Cd3Pr [No. 225] by DFT (PBE) (remark: not the ground state) -> formation energy from the elements -0.31 eV atom⁻¹ [experimental value: formation enthalpy -155.2 kJ/mol (298 K, solution calorimetry in liquid Sn)]
PtSn4 [No. 68], platinum-site palladium (Pd_Pt), with 25% palladium by DFT-LDA -> DOS near EF (about ±0.4 eV) 0.398 states/eV per atom
Ge [Ia-3], (110) surface, 7.4 Å film, hydrogen-capped by DFT (PBE) (remark: doubtful: it includes the strain energy of another functional's geometry) -> surface energy γ relative to the bulk crystal and gas-phase H2 0.429 J/m2
rutile-type calcium bromide, (001) face, 11.0 Å thick by DFT (PBEsol) -> valence band maximum below the vacuum level 6.00 eV